Ba24Bi15O60(NO4) (R3m) | DFT-r2SCAN | mean atomic volume 18 Å³ per atom
Ca1 O4 Ti2 (Cmcm, No. 63) | DFT-PBEsol | mean atomic volume 10 Å³ per atom; vs expt.: volume 10.87 Å³/atom (diffraction)
KAg2SbS4 (I-42m) | HSEsol | mean atomic volume 25 Å³ per atom; vs expt.: volume 25.01 Å³/atom (diffraction)
Ge2 Ir2 Sr1 (I4/mmm, No. 139) | DFT-r2SCAN | mean atomic volume 19 Å³ per atom
diaspore-type GaO(OH) | r2SCAN+rVV10 | mean atomic volume 8 Å³ per atom; vs expt.: volume 8.19 Å³/atom (diffraction)
TlFeMo2O8 (Pnma) | r2SCAN+U+rVV10 | mean atomic volume 15 Å³ per atom
Hf3TaAl2C2 (P3m1) | r2SCAN+rVV10 | mean atomic volume 16 Å³ per atom
Fe8 Ta1 Zr3 (R3m, No. 160) | DFT-r2SCAN | mean atomic volume 15 Å³ per atom